[r2SCAN+U] rhombohedral NiLiP3O9 [R3] (remark: the magnetic order is undecided): largest site-resolved magnetic moment = 1.73 μ_B, magnetisation μ_0M = 0.12 T, ferromagnetic stabilization energy relative to the lowest competing magnetic order = 0.0 meV per magnetic atom
[PBE+U] Li2FeO3 [Cc]: largest site-resolved magnetic moment = 3.21 μ_B, magnetisation μ_0M = 0.00 T, ferromagnetic stabilization energy relative to the lowest competing magnetic order = -23 meV per magnetic atom
[r²SCAN] tetragonal PuUO4 [P4/mmm]: largest site-resolved magnetic moment = 4.06 μ_B, magnetisation μ_0M = 0.88 T, magnitude of the spin polarization at the Fermi level = 100 %, ferromagnetic stabilization energy relative to the lowest competing magnetic order = 20 meV per magnetic atom
[r2SCAN+U] LiMgVF6 [P42nm] (remark: the magnetic order is undecided): largest site-resolved magnetic moment = 1.54 μ_B, magnetisation μ_0M = 0.24 T, ferromagnetic stabilization energy relative to the lowest competing magnetic order = 0.0 meV per magnetic atom
[r²SCAN] tetragonal CrCuKF6 [I-4m2]: largest site-resolved magnetic moment = 2.40 μ_B, magnetisation μ_0M = 0.00 T
[r2SCAN+rVV10] tetragonal ReCrZnO6 [P4_2nm]: largest site-resolved magnetic moment = 2.21 μ_B, magnetisation μ_0M = 0.00 T, ferromagnetic stabilization energy relative to the lowest competing magnetic order = -28.3 meV per magnetic atom
[r²SCAN] trigonal Fe2OsC6N6 [P-31m]: largest site-resolved magnetic moment = 3.39 μ_B, magnetisation μ_0M = 0.00 T, ferromagnetic stabilization energy relative to the lowest competing magnetic order = -5 meV per magnetic atom
[r²SCAN] cubic perovskite PaBaO3: largest site-resolved magnetic moment = 0.73 μ_B, magnetisation μ_0M = 0.00 T, ferromagnetic stabilization energy relative to the lowest competing magnetic order = -4 meV per magnetic atom
[r2SCAN+U+rVV10] tetragonal CoTl3Cl5 [I4/mcm]: largest site-resolved magnetic moment = 2.57 μ_B, magnetisation μ_0M = 0.00 T, ferromagnetic stabilization energy relative to the lowest competing magnetic order = -1 meV per magnetic atom
[r²SCAN] monoclinic GaGdCs2O4 [P2_1] (remark: the magnetic order is undecided): largest site-resolved magnetic moment = 6.79 μ_B, magnetisation μ_0M = 0.49 T, ferromagnetic stabilization energy relative to the lowest competing magnetic order = 0.0 meV per magnetic atom
[r2SCAN+U] monoclinic TiCuBi2O6 [P2_1/c]: largest site-resolved magnetic moment = 0.56 μ_B, magnetisation μ_0M = 0.00 T, ferromagnetic stabilization energy relative to the lowest competing magnetic order = -119 meV per magnetic atom
[r2SCAN+rVV10] monoclinic CrRb3I5F [Pm]: largest site-resolved magnetic moment = 2.62 μ_B, magnetisation μ_0M = 0.00 T, ferromagnetic stabilization energy relative to the lowest competing magnetic order = -6.7 meV per magnetic atom
[r²SCAN] tetragonal Re2CrO6 [P4_2/mnm]: largest site-resolved magnetic moment = 2.23 μ_B, magnetisation μ_0M = 0.00 T, magnitude of the spin polarization at the Fermi level = 0.0 %, ferromagnetic stabilization energy relative to the lowest competing magnetic order = -60 meV per magnetic atom
[r²SCAN] Li2Mn3CuP3 [Pmmn]: largest site-resolved magnetic moment = 3.40 μ_B, magnetisation μ_0M = 0.00 T, magnitude of the spin polarization at the Fermi level = 0.0 %, ferromagnetic stabilization energy relative to the lowest competing magnetic order = -238 meV per magnetic atom
[r²SCAN] CsV2S2F [P4/mmm]: largest site-resolved magnetic moment = 2.02 μ_B, magnetisation μ_0M = 0.00 T, ferromagnetic stabilization energy relative to the lowest competing magnetic order = -363 meV per magnetic atom
[r²SCAN] orthorhombic MnLu2Si4 [Amm2]: largest site-resolved magnetic moment = 1.69 μ_B, magnetisation μ_0M = 0.00 T, magnitude of the spin polarization at the Fermi level = 0.0 %, ferromagnetic stabilization energy relative to the lowest competing magnetic order = -71 meV per magnetic atom
[r2SCAN+U] triclinic MnBiLaBaO6 [P-1]: largest site-resolved magnetic moment = 2.80 μ_B, magnetisation μ_0M = 0.00 T, ferromagnetic stabilization energy relative to the lowest competing magnetic order = -15.3 meV per magnetic atom
[r²SCAN] monoclinic Ni2YbH7 [C2/m]: largest site-resolved magnetic moment = 0.29 μ_B, magnetisation μ_0M = 0.00 T, magnitude of the spin polarization at the Fermi level = 66 %, ferromagnetic stabilization energy relative to the lowest competing magnetic order = 6 meV per magnetic atom
[r²SCAN] orthorhombic Re2HfBa3O9 [Cmmm]: largest site-resolved magnetic moment = 1.23 μ_B, magnetisation μ_0M = 0.00 T, ferromagnetic stabilization energy relative to the lowest competing magnetic order = -433 meV per magnetic atom
[r2SCAN+U] monoclinic MnNi3Cl8 [P2/m] (remark: the magnetic order is undecided): largest site-resolved magnetic moment = 4.48 μ_B, magnetisation μ_0M = 0.00 T, ferromagnetic stabilization energy relative to the lowest competing magnetic order = 0.0 meV per magnetic atom
[GGA-PBE] Fe2N [Pnnm]: largest site-resolved magnetic moment = 1.65 μ_B, magnetisation μ_0M = 0.00 T, magnitude of the spin polarization at the Fermi level = 0.0 %, ferromagnetic stabilization energy relative to the lowest competing magnetic order = -13 meV per magnetic atom [experimental value: Fe2N (Pbcn): ordered moment 0.06 μB (for Fe, average moment per Fe); Fe2N (ζ, Pbcn): saturation moment per atom 0.033 μB (0 K)]
[r²SCAN] monoclinic Ti3FeRbO8 [Cm]: largest site-resolved magnetic moment = 3.74 μ_B, magnetisation μ_0M = 0.00 T, ferromagnetic stabilization energy relative to the lowest competing magnetic order = -126.3 meV per magnetic atom
[r2SCAN+rVV10] tetragonal Mn2Na2OSe2 [I4/mmm]: largest site-resolved magnetic moment = 3.95 μ_B, magnetisation μ_0M = 0.00 T, ferromagnetic stabilization energy relative to the lowest competing magnetic order = -143 meV per magnetic atom
[r²SCAN] tetragonal Pt3CeB [P4mm]: largest site-resolved magnetic moment = 0.86 μ_B, magnetisation μ_0M = 0.13 T, magnitude of the spin polarization at the Fermi level = 65 %, ferromagnetic stabilization energy relative to the lowest competing magnetic order = 1 meV per magnetic atom
[r2SCAN+U+rVV10] AgVOF5 [P4]: largest site-resolved magnetic moment = 0.38 μ_B, magnetisation μ_0M = 0.00 T, ferromagnetic stabilization energy relative to the lowest competing magnetic order = -40 meV per magnetic atom
[r2SCAN+U] NiMnUO6 [P312]: largest site-resolved magnetic moment = 2.64 μ_B, magnetisation μ_0M = 0.59 T, ferromagnetic stabilization energy relative to the lowest competing magnetic order = 1.6 meV per magnetic atom
[r²SCAN] Mn5Ge3B [P63/mcm]: largest site-resolved magnetic moment = 2.80 μ_B, magnetisation μ_0M = 1.38 T, magnitude of the spin polarization at the Fermi level = 23 %, ferromagnetic stabilization energy relative to the lowest competing magnetic order = 29 meV per magnetic atom
[r²SCAN] Mn4NiSn4 [P63/mmc]: largest site-resolved magnetic moment = 3.84 μ_B, magnetisation μ_0M = 0.00 T, magnitude of the spin polarization at the Fermi level = 0.0 %, ferromagnetic stabilization energy relative to the lowest competing magnetic order = -14 meV per magnetic atom
[r2SCAN+U] orthorhombic FeNa2O3 [Fdd2]: largest site-resolved magnetic moment = 3.95 μ_B, magnetisation μ_0M = 0.00 T, ferromagnetic stabilization energy relative to the lowest competing magnetic order = -12 meV per magnetic atom
[r2SCAN+U] monoclinic PtNi2Mg4O8 [C2/m]: largest site-resolved magnetic moment = 1.65 μ_B, magnetisation μ_0M = 0.00 T, ferromagnetic stabilization energy relative to the lowest competing magnetic order = -122 meV per magnetic atom
[r²SCAN] Fe3Co3Si4 [C2/m]: largest site-resolved magnetic moment = 2.90 μ_B, magnetisation μ_0M = 0.78 T, magnitude of the spin polarization at the Fermi level = 87 %, ferromagnetic stabilization energy relative to the lowest competing magnetic order = 39 meV per magnetic atom
[r²SCAN] triclinic Ni2Mg4CuO8 [P-1]: largest site-resolved magnetic moment = 1.65 μ_B, magnetisation μ_0M = 0.00 T, ferromagnetic stabilization energy relative to the lowest competing magnetic order = -4.7 meV per magnetic atom